DFT results

We ran DFT-PBE on orthorhombic Cu$_{2}$NiSn (Amm2) (+2% (001) biaxial strain) and found that its density of electronic states g(E) within roughly 0.2 eV on either side of the Fermi level is 0.430 states/eV per atom.
When hexagonal W$_{3}$Co$_{3}$GeSi$_{2}$ (P$\bar{6}$2m) is calculated with SevenNet-0 (machine-learned potential), the enthalpy of formation is -0.30 eV/atom.
We ran DFT (LDA) on trigonal ordered WS$_{0.5}$Se$_{1.5}$ (P$\bar{3}$m1) and found that its directionally averaged hole effective mass (harmonic mean) is 0.810 m₀.
When orthorhombic SnWO$_{5}$ (Pmc2$_{1}$) (+1.6% (100) biaxial strain) is calculated with MACE-MPA-0 (machine-learned potential) (remark: doubtful: it relaxed to a cell whose proportions differ from the given one's by over 8%), the ⟨σ$_{∥}$⟩ (tension positive) is 1.145 GPa.
We ran DFT-r2SCAN on NaCl-type barium telluride and found that its cell volume per atom is 44.0 A^3/atom. When it is measured, the volume is 42.62 Å³/atom (diffraction).
We ran DFT-r2SCAN on tetragonal ordered Hf$_{0.25}$Zr$_{0.5}$Ti$_{0.25}$S$_{2}$ (P$\bar{4}$2m) and found that its calculated bandgap energy is 0.87 eV.
We ran DFT-r2SCAN on tetragonal cadmium ferrite (I4$_{1}$/amd) and found that its cell volume per atom is 11.8 A^3/atom.
When monoclinic zirconium disulfide (P2$_{1}$/c) (-0.75% uniaxial deformation along [001]) is calculated with GFN1-xTB (tight binding), the directionally averaged hole effective mass (harmonic mean) is 0.782 m₀, the total energy per atom referenced to zero strain is 0.152 meV atom⁻¹ and the applied uniaxial stress (σ > 0 for tension) is -0.333 GPa.
When CsCl-type TiRu is calculated with PET-MAD-S 1.6 (machine-learned potential), the VRH shear modulus G is 102.9 GPa, the E$_{VRH}$ is 256.1 GPa, the stiffness matrix element C11 is 390.6 GPa, the stiffness matrix element C12 is 55.44 GPa and the stiffness matrix element C44 is 73.41 GPa.
When tetragonal ordered Cd$_{0.5}$Zn$_{0.5}$Se (P$\bar{4}$m2) is calculated with MACE-MPA-0 (machine-learned potential), the cell volume per atom is 26.8 A^3/atom.
When Cu3PAs (P-6m2) is calculated with rev-vdW-DF2 (remark: doubtful: it includes the strain energy of another functional's geometry), the enthalpy of formation is 0.21 eV/atom.
When monoclinic ordered Sn$_{0.5}$Si$_{0.5}$SSe (C2) (+4.5% (001) biaxial strain) is calculated with DFT-PBEsol, the lattice constant a is 8.525 angstrom, the length of lattice vector b is 9.873 angstrom, the c-axis lattice parameter is 5.708 angstrom, the mass density is 3.664 g/cm^3, the average nearest-neighbour interatomic distance is 2.241 angstrom and the shortest center-to-vertex distance in the Sn coordination polyhedron is 2.456 angstrom.
When NbGa2 (P6/mmm) is calculated with optB86b-vdW, the lowest optical phonon frequency at Γ (imaginary shown as negative) is 76.67 cm-1.
When Mn2Co4GaSn (R-3m) is calculated with DFT (LDA), the density of electronic states g(E) within roughly 0.2 eV on either side of the Fermi level is 0.485 states/eV per atom, the spin polarisation near the Fermi level is 58.33 % and the maximum spin magnetic moment on a single atom is 3.159 μB.
We ran DFT-HSE06 on tetragonal rubidium tetrachloropalladate (P4/mmm) and found that its calculated min. direct gap is 3.112 eV.
We ran DFT (LDA) on cubic GeTe (Fm-3m) and found that its enthalpy of formation is -0.06 eV/atom. When GeTe (R3m) is measured, the formation enthalpy is -7.8 kcal/mol (298 K).